How well do first-principles methods describe Na2FeC5N6H4O3 (Pnnm)?

Volume: calculated: PBEsol 13.53 Å³/atom; MS1 13.76 Å³/atom; PET-MAD-S 1.6 (machine-learned potential) 13.22 Å³/atom; r2SCAN 13.4 Å³/atom | experiment: 13.42 Å³/atom (11 K, diffraction); 13.47 Å³/atom (100 K, diffraction); 13.72 Å³/atom (293 K, diffraction)
Band gap: calculated: PBEsol 2.36 eV; r2SCAN 2.63 eV; MS1 2.52 eV; DSH 6.13 eV; LDA 2.30 eV; HSE06 4.03 eV | experiment: 2.5 eV (optical gap, single crystal, along c, 100 K, polarized absorption); 2.45 eV (optical gap, single crystal, along a, 100 K, polarized absorption)
Density: calculated: PBEsol 1.742 g/cm³ | experiment: 1.72 g/cm³ (orthorhombic); 1.6803 g/cm³ (290 K); 1.687 g/cm³ (orthorhombic, 298 K)
Highest zone-center phonon (calculated without LO-TO splitting): calculated: PBEsol 3677 cm⁻¹; r2SCAN 3797 cm⁻¹ | experiment: 3630 cm⁻¹ (FTIR)